Q: What does PET-OMat-S (machine-learned potential) give for MnRu$_3$ in Pmmn?
A: The atomic volume is 13.1 Å3/atom.

Q: What does PBEsol give for ZnCdSe2 in Pmn21?
A: The atomic volume is 25.4 Å3/atom.

Q: What does r2SCAN+D3(BJ)-ATM give for In$_5$N$_3$P$_2$ in R3m?
A: The atomic volume is 19.1 Å3/atom.

Q: What does PBEsol give for Ba2SrSeO6 in Fm-3m?
A: The atomic volume is 14.5 Å3/atom.

Task: estimate the HSE03 result for Ta$_2$TiNb$_{12}$ in I4/m.
Answer: atomic volume 17.8 Å3/atom

Task: estimate the PBEsol result for ordered AlP$_{0.8}$As$_{0.2}$ in Cm.
Answer: atomic volume 20.9 Å3/atom

Q: What does MACE-MPA-0 (machine-learned potential) give for YbPtGe in Pnma?
A: The atomic volume is 19.6 Å3/atom.

Task: estimate the PBEsol result for WCo$_2$Ni in I4/mmm.
Answer: atomic volume 11.3 Å3/atom

Task: estimate the r2SCAN result for LaAs$_2$ in P2$_1$/c.
Answer: atomic volume 25.5 Å3/atom
Experiment gives LaAs2 (Cc) a volume of 24.90 Å³/atom (295 K, diffraction).

Task: estimate the PET-OMat-S (machine-learned potential) result for MgCrAlO$_4$ spinel in Imma (remark: doubtful: it relaxed to a cell whose proportions differ from the given one's by over 8%).
Answer: atomic volume 10.3 Å3/atom

Task: estimate the HSE06+D3(BJ) result for In$_2$Al$_2$SSe$_3$ in Pm.
Answer: atomic volume 24.9 Å3/atom

Q: What does MACE-MPA-0+D3(BJ) (machine-learned potential) give for Cd3HgS4 in Pm?
A: The atomic volume is 25.5 Å3/atom.

Task: estimate the PET-OMat-S (machine-learned potential) result for La2Cu2AsP in C2/m.
Answer: atomic volume 20.8 Å3/atom

Q: What does PBEsol give for Ba3SiCl2 in Immm?
A: The atomic volume is 34.1 Å3/atom.

Task: estimate the PBEsol result for cubic BaNbO$_3$.
Answer: atomic volume 13.5 Å3/atom
In experiments on it, the volume is 13.18 Å³/atom (diffraction).

Q: What does PBEsol give for Cu$_3$BiS$_4$ in Pmn2$_1$?
A: The atomic volume is 19.6 Å3/atom.